Calculated properties

crystal; symmetry; case; method; remark; result; experimental value
tetragonal SrCuSF; P4/nmm, tetragonal; (100) face, d_slab = 5.8 Å; SG4; -; theoretical lowest direct bandgap 1.335 eV; bulk SrCuSF (P4/nmm): band gap 3.1 eV
monoclinic AgPb2ClBr4; C2/m, monoclinic; -; DFT-PBEsol; -; heat of formation -0.91 eV per atom; -
monoclinic ordered GaP0.5As0.5; P21/m, monoclinic; neutral As-site vacancy (VAs), 32-atom supercell, elemental reference states; DFT-HSE06; doubtful: it includes the strain energy of another functional's geometry; formation energy E_f 2.87 eV; -
Ti3Ge; Pm-3n; neutral Ti vacancy, 32-atom cell; DFT-PBEsol; -; electronic DOS in a window of about ±0.4 eV centered on the Fermi energy 1.329 states/eV per atom; -